BaMoAsO₆ in No. 163 / PET-OMat-S (machine-learned potential) / compression modulus: 95 GPa
ZrSSe in R3m / rev-vdW-DF2 / enthalpy of formation: -1.4 eV per atom
LiNbO3-type ZnGeO₃ in No. 161 / DFT-LDA / lowest photon energy hν with α ≥ 10 μm⁻¹: 3.610 eV / reflectance (589 nm): 15.35 % / real refractive index (589 nm): 2.288 / optical constant k at λ = 589 nm: 0.016 / real refractive index (193 nm): 2.325 / optical constant k at λ = 193 nm: 0.678
TiVCSi in No. 164, -1.6% uniaxial strain along [0001] / HSE / computed band gap Eg: 0.0 eV
BaCuBiS₃ in No. 11, +0.75% uniaxial strain along [010] / GGA-PBEsol / electron effective mass: 0.39 mₑ
Ba2CaSn2O7 in I4/mmm, at 10 GPa / HSE / mean atomic volume: 14 A^3/atom
Hg₂Zn₅S₇ in No. 119, -2% biaxial strain in the (001) plane / r²SCAN / mean atomic volume: 21 A^3/atom
In2CoNiSn2 in R3m / PBEsol+DMFT / computed band gap Eg: 0.0 eV
CsInTe₂ in No. 40 / PET-OMAD-S (machine-learned potential) / mean atomic volume: 48 A^3/atom [experiment: CsInTe2 (C2/c): volume 42.56 Å³/atom (293 K, diffraction)]
PtSnMoTe6 in P3m1 / HSE / N(E) within ~0.2 eV of EF: 0.181 states/eV per atom
La₄PTe₂O in No. 10 / GGA-PBEsol (remark: without LO-TO splitting) / highest-frequency Γ mode without LO–TO splitting: 307 cm⁻¹
SiH4 in C2/c / MACE-MPA-0+D3(BJ) (machine-learned potential) / mean atomic volume: 11 A^3/atom
IrIn₆O₁₂ in No. 148, -0.5% uniaxial strain along [0001] / r²SCAN / cell length a: 9.526 angstrom / unit-cell edge length c: 8.930 angstrom / density ρ: 7.617 g/cm3 / mean nearest-neighbour (NN) spacing: 2.031 angstrom / minimum first-shell distance around In: 2.081 angstrom / distance from In to its farthest first-shell neighbor: 2.275 angstrom
Ag₃PS₄ in No. 31, -1.2% uniaxial strain along [010] / HSE / computed band gap Eg: 2.2 eV [experiment: unstrained Ag3PS4 (Pmn21): band gap 2.43 eV (powder, diffuse reflectance)]
wolframite-type GaTaO₄, +2% biaxial strain in the (010) plane / GGA-PBEsol / computed smallest valence-to-conduction band gap at the same k-point: 3.562 eV
CsMnC₃N₃ in No. 225, -2.25% uniaxial strain along [111], other dimensions held / r²SCAN / total magnetic moment per atom: 0.1 μB/atom